Calculated properties

Calculations on trigonal tellurium with r²SCAN+rVV10 (remark: doubtful: the gap is so narrow that the bands may be crossed or inverted) yield a theoretical E_gap of 0.10 eV. In experiments on Te (P3221), the band gap is 0.33 eV.

With PBE, we obtain for a Fe substitutional on Al (Fe_Al) (site 2 of 3) in Al3As5In3P (P3m1, no. 156) (sublattice concentration 1/9) (remark: doubtful) an energy of substitution of 2.03 eV.

With PBE, we obtain for a N substitutional on C (N_C) (site 5 of 7) in 21R-silicon carbide (4.76% N doping) a unit-cell edge length a of 3.089 angstrom, a c lattice constant of 52.99 angstrom, a ⟨d⟩ from the doped site to its 4 NNs of 1.913 angstrom and a change in average atomic volume of -0.566 %.

Calculations on a Heusler Fe2MnSi(1 1 0) slab (7.8 Å slab) with PBEsol (remark: doubtful) yield a mean nearest-neighbor separation of 2.357 angstrom, a film thickness measured between the outermost atomic centers of 6.037 angstrom and a minimum interatomic distance of 2.302 angstrom.

With PBE, we obtain for Bi substituting for Si in ZnSiN2 (P3m1) (under +1.2% of biaxial strain in the (0001) plane (on the ordered crystal's own axes), 1 in 9) an energy of substitution of 4.13 eV.

With revPBE, we obtain for the (010) surface of Ga3As2Sb (Imm2) (12.3 Å film) (remark: doubtful: it includes the strain energy of another functional's geometry) a surface formation energy of 0.49 J/m2.

With PBEsol, we obtain for the (100) surface of orthorhombic LaInO3 (Pnma) (11.9 Å film) a mean nearest-neighbor separation of 2.173 angstrom, a film thickness measured between the outermost atomic centers of 10.62 angstrom and a minimum interatomic distance of 2.076 angstrom.

With PBE, we obtain for a Pb substitutional on Pt (Pb_Pt) (next to 3 Fe, 1 Mo and 4 Sn) in FeMoPt2Sn2 (R3m, no. 160) (sublattice concentration 1/8) a unit-cell edge length a of 4.418 angstrom, a c lattice constant of 22.18 angstrom, a ⟨d⟩ from the doped site to its 8 NNs of 2.997 angstrom and a change in average atomic volume of 4.619 %.

Calculations on a neutral Ba vacancy (site 1 of 2) in Ba2Sr2MoRuO8 (Amm2) (28-atom cell) with PBEsol yield a total spin moment per cell of 2 μ_B and a maximum spin magnetic moment on a single atom of 0.819 μ_B.

Calculations on a CoIrSi4(11-20) slab (R-3m, no. 166) (3.9 Å slab) with PBEsol yield a N(E) within ~0.2 eV of EF of 0.477 states/eV per atom.

Calculations on GeSi (P3m1, no. 156) with HSE06@PBE yield a theoretical E_gap of 1.06 eV. Experiment gives Si0.5Ge0.5 (alloy, amorphous) an optical gap of 1.43 eV (film, hydrogenated a-Si,Ge:H, about 50 at.% Ge, magnetron sputtered, Tauc plot).

Calculations on the (11-20) surface of Ga2CO (P3m1) (6.7 Å film) with PBE (remark: doubtful) yield a workfunction of 5.15 eV.

Calculations on a HfS4Sn(1 1 0) slab (Imma, no. 74) (5.1 Å slab) with PBEsol yield an electron affinity of 4.89 eV.

With r²SCAN, we obtain for nickeline (nickel arsenide) (P63/mmc, no. 194) a N(E) within ~0.4 eV of EF of 0.511 states/eV per atom.

Calculations on As2BGa (P-4m2, no. 115) with PBE0@PBE yield a theoretical E_gap of 1.68 eV.

Calculations on a 2D sheet of BiSbSnTe4 with PBE+D3 (remark: doubtful) yield an electron affinity of 4.17 eV.